First-principles data

Q: What does r²SCAN give for NaMgH3 (space group Pm-3m)?
A: The heat of formation is -0.28 eV per atom.
When NaMgH3 (Pnma) is measured, the formation enthalpy is -145 kJ/mol (from hydrogen's equilibrium pressures).

Task: estimate the r²SCAN+D4 result for Br4 P2 S1 Te1 (space group P1, triclinic).
Answer: calculated smallest valence-to-conduction band separation at the same k-point 2.09 eV

Q: What does PBE give for KCuZrTe3 (space group Cmcm)?
A: The atomic volume is 30.4 Å³/atom.

Q: What does evGW0 give for BPO4 (space group P61)?
A: The calculated band gap E<sub>g</sub> is 11.02 eV.

Q: What does HSE06 give for Cu3 Lu1 S4 Zn1 (space group Pmc2<sub>1</sub>, orthorhombic)?
A: The calculated band gap E<sub>g</sub> is 2.00 eV.

Task: estimate the r²SCAN+rVV10 result for CsAgC4Cl2 (space group P21/m).
Answer: magnetic moment 0.00 μ_B/atom

Q: What does PBEsol+DMFT at 600 K with a fixed double counting, paramagnetic give for Cr4 P2 Zr1 (space group P4<sub>2</sub>/mnm, tetragonal) (double counting: fixed, kelvin: 600)?
A: The DMFT gap in the paramagnetic phase is 0.0 eV, the DFT+DMFT mass enhancement factor is 1.5, the Sommerfeld parameter γ per f.u. in dynamical mean-field theory (DMFT) is 18.5 mJ/(mol K²), the maximum persistent local magnetic moment along one axis in the paramagnetic state (DMFT) is 0.4 μB and the largest single-axis instantaneous local moment from dynamical mean-field theory is 2.07 μB.

Q: What does PBE give for B2 lanthanum monobismuthide?
A: The D<sub>calc</sub> is 8.69 g/cm^3, the energy relative to the most stable decomposition products is 232 meV atom⁻¹, the energy of cohesion is 4.22 eV per atom and the density of states at the Fermi energy is 0.87 per eV per atom.

Task: estimate the r²SCAN+rVV10 result for Bi1 O8 Sb3 (space group C2, monoclinic).
Answer: magnetic moment 0.00 μ_B/atom

Q: What does r²SCAN+rVV10 give for EuOCl (space group P4/nmm)?
A: The highest magnetic moment on any atom is 6.03 μB, the saturation magnetization is 0.89 T, the spin polarization ratio at the Fermi energy (absolute value) is 100 % and the energetic preference for ferromagnetism over the lowest-lying alternative ordering is 7 meV per magnetic atom.

Task: estimate the PBE result for Ni3 Pd1 S4 (space group P4<sub>2</sub>/m, tetragonal).
Answer: calculated band gap E<sub>g</sub> 0.00 eV

Task: estimate the HSE06 result for Br1 Se2 (space group Cm, monoclinic).
Answer: calculated smallest valence-to-conduction band separation at the same k-point 1.87 eV